Simulation summary

| Crystal | Space group | System | Method | Remark | Result | expt. |
|---|---|---|---|---|---|---|
| alpha-Si3N4 | - | ε_biax = -3% in the (0001) plane, all other strains zero | PBEsol | doubtful | strain energy 35.43 meV/atom | - |
| ScSbO4 | Cmmm, No. 65 | under +3.6% shear between [001] and [010] | PBE | - | lowest zone-center optical phonon frequency (negative if imaginary) 118.8 cm-1; mean high-frequency relative permittivity 4.580 | - |
| Sr2RuSnO6 | I4/m, No. 87 | - | RPBE | - | DOS within ~0.2 eV of EF 0.421 states/eV per atom; spin polarization around the Fermi energy -98.01 %; largest atomic spin magnetic moment 1.400 Bohr magnetons | - |
| Zn2GeSiN4 | P2_1, No. 4 | +3% (100) biaxial strain | PET-OMat-S (machine-learned potential) | - | strain energy 22.05 meV/atom; ⟨σ∥⟩ (tension positive) 10.06 GPa | - |
| CdZnSn2O6 | R3, No. 146 | R3 site ordering, fraction of unlike pairs = 54% | PBE | - | computed VBM–CBM gap 0.6 eV | - |
| W5Ni4Sb4 | I4/m, No. 87 | - | PBE | - | largest atomic spin magnetic moment 0.000 Bohr magnetons | - |
| ZrSSe | P3m1 | - | PBE+D3(BJ) | - | c33 49.23 GPa; c44 13.98 GPa; Voigt-Reuss-Hill Poisson ratio ν_VRH 0.214 | - |
| RuS2 | Pnnm | - | GW (G₀W₀@PBE) | - | computed VBM–CBM gap 0.7 eV | RuS2 (Pa-3): band gap = 1.3 eV (single crystal, optical) |